Calculated properties

Experiment gives CdP2Sn (I-42d) a Debye temperature of 264 K (chalcopyrite). We ran revPBE on chalcopyrite CdP2Sn (I-42d, No. 122) and found that its longitudinal speed of sound is 4.47 km/s, its transverse speed of sound is 2.50 km/s and its Debye temperature is 274 K. Measurements on H3KO6Se2 (Pbcn) find an optical gap of 4.88 eV (single crystal, 293 K, optical absorption edge). We ran DFT-PBEsol on H3KO6Se2 (Pbcn, No. 60) and found that its calculated least direct gap is 4.58 eV. When α-BeH2 is calculated with vdW-DF2, the elastic constant C33 is 87.1 GPa, the elastic constant C44 is 34.9 GPa and the elastic constant C66 is 21.9 GPa. As measured, FeGe2 (I4/mcm) has a = 5.899 Å (CuAl2 type). We ran HSEsol on FeGe2 (I4/mcm) and found that its lattice constant a is 5.913 Å and its lattice constant c is 4.895 Å. We ran r2SCAN, corrected for spin-orbit coupling on CNb2Sn MAX phase and found that its energy of formation is -0.49 eV per atom. Experiment gives MnTiO3 (R-3) a = 5.155, c = 14.18 Å (pyrophanite, ilmenite type, 298 K, X-ray diffraction). When pyrophanite (MnTiO3) (R-3) is calculated with HSEsol, the lattice constant a is 5.082 Å and the lattice constant c is 14.139 Å. As measured, CCdO3 (R-3c) has a = 4.92, c = 16.296 Å (X-ray powder diffraction). When otavite (CCdO3) is calculated with r2SCAN+rVV10, the lattice constant a is 4.936 Å and the lattice constant c is 16.110 Å. When PdSc (Pm-3m) is measured, a = 3.282 Å (CsCl type). When B2 PdSc is calculated with vdW-DF2, the lattice constant a is 3.382 Å. When LuNiSi3 (Cmmm, No. 65) is calculated with DFT (r2SCAN), the energy of formation is -0.67 eV per atom. As measured, LuPd3 (Pm-3m) has a volume of 16.35 Å³/atom (diffraction). We ran AM05 on AuCu3-type LuPd3 and found that its volume is 16.2 Å³ per atom. As measured, CaZrO3 (Pnma) has a formation enthalpy of -1765.2 kJ/mol (298 K). We ran HSEsol on orthorhombic CaZrO3 (Pnma) and found that its energy of formation is -3.51 eV per atom. Experiment gives Lu2O3 (Ia-3) a volume of 14.04 Å³/atom (diffraction). When cubic Lu2O3 is calculated with r2SCAN+D4, the volume is 13.8 Å³ per atom. Experiment gives SiZr (Pnma) a = 6.968, b = 3.778, c = 5.291 Å (diffraction, on the paper's own axes). We ran r2SCAN+rVV10 on alpha-SiZr and found that its lattice constant a is 6.990 Å, its lattice constant b is 3.787 Å and its lattice constant c is 5.308 Å. When LuNi (Pnma) is calculated with B3LYP, the volume is 19.3 Å³ per atom. Experiment gives NiO (Fm-3m) a = 4.177 Å (rock-salt). When bunsenite (NiO) is calculated with HSE06+D3 (remark: D3 may have made this false), the lattice constant a is 4.154 Å. In the lab, NiSO4·H2O (C2/c) shows a bulk modulus of 63.4 GPa (single crystal, single-crystal XRD in a diamond-anvil cell to 2.3 GPa). We ran rev-vdW-DF2 on NiSO4·H2O (C2/c, No. 15) and found that its bulk modulus is 70 GPa. Measurements on Zr (P63/mmc) find a bulk modulus of 92 GPa (hcp (alpha), 300 K, XRD P-V-T data). We ran vdW-DF-cx on α-Zr and found that its bulk modulus is 100 GPa. We ran r2SCAN+rVV10 on PRbSe6 (Pca2_1, No. 29) and found that its calculated band gap is 2.11 eV. Experimentally, Cl3V (R-3) has a volume of 22.62 Å³/atom (diffraction). When Cl3V (R-3, No. 148) is calculated with rVV10, the volume is 22.3 Å³ per atom. Experimentally, V5Si3 (I4/mcm) has a volume of 13.21 Å³/atom (diffraction). We ran revPBE on V5Si3 (I4/mcm) and found that its volume is 13.2 Å³ per atom. As measured, O3ScSm (Pnma) has a volume of 12.70 Å³/atom (diffraction). We ran r2SCAN0 on perovskite O3ScSm and found that its volume is 12.5 Å³ per atom. We ran vdW-DF-cx on C15 Laves phase CeIr2 and found that its volume is 17.9 Å³ per atom. When Ru2Si2U (I4/mmm, No. 139) is calculated with BLYP (remark: the same as without the splitting, since it is a metal in BLYP), the highest phonon at Γ with LO-TO splitting is 382 cm⁻¹. In the lab, Ca4PrO(BO3)3 (Cm) shows a volume of 13.05 Å³/atom (296 K, diffraction). When Ca4PrO(BO3)3 (Cm) is calculated with DFT-PBEsol, the volume is 12.7 Å³ per atom.